Compound	Symmetry	Case	Method	Result	experiment
LiBaSr2Sc2GaAs2O5	Cmme	-	r2SCAN	bulk modulus 82 GPa	-
ZrRuO4	Cmmm	-	r2SCAN	net moment 0.0 μB per atom	-
CaTiN2	Pmmn	-	HSE06	calculated band gap 1.8 eV	-
Mn2Ti7Nb2N9	I4/mmm	-	r2SCAN	largest atomic moment 2.58 μB; magnetisation 0.00 T; size of the spin polarisation at Fermi level 0.00 %; lead of parallel spins over the best other order -122 meV per magnetic atom	-
Cu2NiAlSe4	I-4	double counting: fixed, bands: pbesol, kelvin: 600	PBEsol+DMFT at 600 K with a fixed double counting	magnetic ions' share of the states at the poorer edge of the gap by DMFT, taken as 0 if there is no gap or a wide band sets it 0.00 %	-
GdBiO3	P31m	-	HSE06	calculated band gap 4.0 eV	GdBiO3 (fluorite-type cubic, Fm-3m): band gap = 2.25 eV (powder, UV-Vis diffuse reflectance)
TiTa2VCr5	R-3m	-	r2SCAN	shear modulus 88 GPa; Young's modulus 234 GPa	-
NbNi2As3	P63/mmc	-	r2SCAN+rVV10	density 7.97 g/cm³; energy above competing phases 3 meV/atom; cohesive energy 4.78 eV/atom; states at Fermi level 0.36 per eV per atom	-
CuRu2OI6	C2/m	-	r2SCAN+rVV10	energy of formation -0.3 eV per atom	-
Sr2MnO3	Immm	-	r2SCAN	density 5.23 g/cm³; energy above competing phases -4 meV/atom; cohesive energy 5.22 eV/atom; states at Fermi level 0.10 per eV per atom	-
Zn3Fe2GeS8	P-42_1c	-	r2SCAN	net moment 0.0 μB per atom	-
ZnTa2N4	P6_3mc	-	r2SCAN	density 9.81 g/cm³; energy above competing phases 70 meV/atom; cohesive energy 6.17 eV/atom	-
NaAgSiF6	P2_1/c	-	r2SCAN	density 3.91 g/cm³; energy above competing phases 7 meV/atom; cohesive energy 4.44 eV/atom	-
ScRuSn2	Pnma	-	r2SCAN	energy of formation -0.4 eV per atom	-
KV4O10	Pma2	-	r2SCAN+U	calculated least direct gap 0.72 eV	-
Ni2TaO4	P2/m	-	r2SCAN+U	volume 13 Å³ per atom	-